According to r2SCAN+rVV10, rhombohedral silver indium disulfide [R$\bar{3}$m] has a density of 6.07 g/cm³, an energy above competing phases of 5 meV/atom and a cohesive energy of 3.54 eV/atom. As measured, AgInS2 (chalcopyrite, I-42d) has a density of 5 g/cm³ (low-temperature form). According to HSE06 hybrid DFT, tetragonal Ag1 Al2 As1 Se2 [I$\bar{4}$m2] has a theoretical band gap of 1.89 eV. According to evGW0 from r2SCAN, Zr3N4 [R-3m] has a least direct gap by evGW0 of 2.09 eV. In the lab, Zr3N4 (cubic (c-Zr3N4), I-43d) shows a band gap of 1.6 eV. At the r2SCAN+rVV10 level, Ba2HgCd2Bi3 [Cmcm] shows a density of 8.41 g/cm³, an energy above competing phases of 52 meV/atom, a cohesive energy of 2.53 eV/atom and a states at Fermi level of 0.28 per eV per atom. At the r2SCAN+D4 level, orthorhombic C4 Cu1 N3 [Pmn2$_{1}$] shows a volume of 14.8 Å³ per atom. According to r2SCAN+rVV10, monoclinic I2 La2 O8 [Pc] has a magnetic moment of 0.00 μB per atom. At the HSE06 hybrid DFT level, orthorhombic Na2 Se2 Zn1 [Cmc2$_{1}$] shows a theoretical band gap of 2.62 eV. Experiment gives Na2 Se2 Zn1 (Ibam) a band gap of 2.9 eV (powder, diffuse reflectance). At the r2SCAN meta-GGA level, Na11Te4F3 [I4mm] shows a static dielectric constant of 9.8. According to DFT-LDA, trigonal Be1 C4 Ti2 V2 [P3m1] has a magnetic moment of 0.00 μB per atom. According to r2SCAN meta-GGA, trigonal tantalum heminitride [P$\bar{3}$1m] has a phonon-limited resistivity at 300 K along the best direction of 18.89 μΩ cm. At the DFT (PBEsol) level, tetragonal ordered CaMg$_{0.5}$Cd$_{0.5}$ [P4/mmm] shows a phonon-limited resistivity at 300 K along the best direction of 12.55 μΩ cm, a ratio of the highest to the lowest resistivity by direction of 1.02, a phonon-limited resistivity at 77 K by Ziman's formula of 2.46 μΩ cm, a rise of the phonon-limited resistivity with temperature at 300 K of 0.35 % per K, a Drude lifetime of the electrons at 300 K of 13.2 fs and a plasma energy in PBEsol of 5.42 eV. According to r2SCAN, of the electrons alone, at long wavelengths, monoclinic F1 I2 K1 O5 [Pc] has a birefringence of 0.219 and a refractive index of 1.780.